Simulation summary

Q: What does DFT (r2SCAN) give for tetragonal Tl2GaAl2N5 (I-4m2, No. 119)?
A: The volume is 13.1 A^3/atom.

Q: What does DFT (r2SCAN) give for tetragonal Zr2RuSi2 (P4/mbm, No. 127)?
A: The a-axis length is 6.334 Å, the c-axis lattice parameter is 4.150 Å, the volumetric mass density is 6.776 g cm⁻³ and the mean nearest-neighbour (NN) spacing is 2.540 Å.

Task: estimate the r2SCAN+SOC result for D019 AlZr3.
Answer: calculated band gap 0.00 eV
When AlZr3 (Pm-3m) is measured, the band gap is 0 eV (a metal, no gap).

Task: estimate the hybrid DFT (HSE06) result for tetragonal ScZrSi2Sb2 (P4mm, No. 99).
Answer: second-order elastic constant C33 188.6 GPa, second-order elastic constant C44 84.11 GPa, ν_VRH 0.185, polycrystalline longitudinal sound velocity 5.847 km s⁻¹, isotropic aggregate V_S 3.633 km s⁻¹ and θ_D from the mean sound velocity 437.2 K

Task: estimate the PET-OMat-S (machine-learned potential) result for cubic Co3Ni (Pm-3m, No. 221) (under 4.5 GPa pressure).
Answer: volume 10.5 A^3/atom

Q: What does SCAN0 give for rhombohedral CdLa2SiO6 (R-3, No. 148) (at the lattice parameters of MgLa2SiO6)?
A: The calculated band gap is 7.25 eV.

Q: What does SevenNet-l3i5 (machine-learned potential) give for rhombohedral LaAlF6 (R-3, No. 148)?
A: The volume is 17.0 A^3/atom.

Q: What does HSE06+D3(BJ) give for trigonal WReS3Te (P3m1, No. 156) (remark: without LO-TO splitting)?
A: The highest optical phonon frequency at Γ is 459 1/cm.

Q: What does AM05 give for tetragonal zinc tungsten oxide (I4_1/a, No. 88)?
A: The average high-frequency dielectric constant is 5.066, the n_avg (long-wavelength limit, mean over directions) is 2.251 and the linear birefringence (e-ray index minus o-ray index) is -0.142.
Measurements on ZnWO4 (P2/c) find a refractive index of 2.2.

Q: What does DFT (PBEsol) give for tetragonal Y2PdRh (P4/mmm, No. 123) (remark: without LO-TO splitting)?
A: The highest optical phonon frequency at Γ is 202 1/cm.

Q: What does DFT (PBEsol) give for tetragonal ordered HgS0.5Se0.5 (P-4m2, No. 115)?
A: The minimum optical phonon frequency ω_min at the Γ point (imaginary modes negative) is 17.22 1/cm.

Q: What does DFT-LDA give for Cd5Sn3Se8 (R-3m) (-1.5% biaxial strain in the (0001) plane)?
A: The near-Fermi-level density of states (DOS, window half-width ≈ 0.4 eV) is 0.142 states/eV per atom, the strain energy per atom is 3.272 meV/atom and the average in-plane normal stress (+ tensile, − compressive) is -1.508 GPa.

Task: estimate the DFT (r2SCAN) result for hexagonal SrPt2Cd3 (P6/mmm, No. 191).
Answer: ρλ along the c-axis 8.177 10⁻¹⁶ Ω m²

Q: What does DFT (PBEsol) give for rhombohedral LiLaTe2 (R-3m, No. 166)?
A: The volume is 30.2 A^3/atom.

Task: estimate the rev-vdW-DF2 result for S (C2/m).
Answer: volume 23.3 A^3/atom
In the lab, S (Fddd) shows a volume of 25.32 Å³/atom (diffraction).

Q: What does DFT (PBEsol) give for monoclinic HgAlGaSe2 (C2/m, No. 12)?
A: The volumetric mass density is 5.701 g cm⁻³, the mean nearest-neighbour (NN) spacing is 2.693 Å, the a-axis length is 22.15 Å, the unit-cell parameter b is 3.728 Å, the c-axis lattice parameter is 6.453 Å and the β (conventional cell) is 95.55 °.

Q: What does r2SCAN+D3(BJ) give for PS2 (C2) (remark: without LO-TO splitting)?
A: The highest optical phonon frequency at Γ is 501 1/cm.

Task: estimate the r2SCAN-L result for orthorhombic ordered Ta0.75Nb0.25 (Cmcm, No. 63) (remark: doubtful: it includes the strain energy of another functional's geometry).
Answer: ΔH_f 0.00 eV atom⁻¹

Task: estimate the r2SCAN+D4 result for AlInSi2O7 (C2).
Answer: ΔH_f -2.89 eV atom⁻¹

Task: estimate the DFT (PBEsol) result for W2IrPt (P4/mmm).
Answer: ΔH_f -0.26 eV atom⁻¹

Task: estimate the DFT (PBEsol) result for tetragonal RhNiCu (P4mm, No. 99).
Answer: near-Fermi-level density of states (DOS, window half-width ≈ 0.2 eV) 1.364 states/eV per atom, spin polarization P close to the Fermi level -20.61 %, modulus of rigidity (Hill average) 81.93 GPa, modulus of elasticity (Hill average) 218.5 GPa, second-order elastic constant C11 331.7 GPa and second-order elastic constant C12 150.1 GPa

Task: estimate the DFT (r2SCAN) result for orthorhombic InHCl (Immm, No. 71) (remark: doubtful: it relaxed to a cell whose proportions differ from the given one's by over 8%).
Answer: minimum optical phonon frequency ω_min at the Γ point (imaginary modes negative) -95.58 1/cm, average high-frequency dielectric constant 2.976 and n_avg (long-wavelength limit, mean over directions) 1.725

Task: estimate the LDA (VWN) result for Pd (Fm-3m).
Answer: calculated band gap 0.00 eV
Experimentally, Pd (Fm-3m) has a band gap of 0 eV (a metal, no gap).

Q: What does HSE06+BSE give for cubic dicesium oxide (Fm-3m, No. 225)?
A: The binding energy E_bind of the lowest momentum-direct exciton is 0.471 eV and the energy of the first bright exciton is 2.385 eV.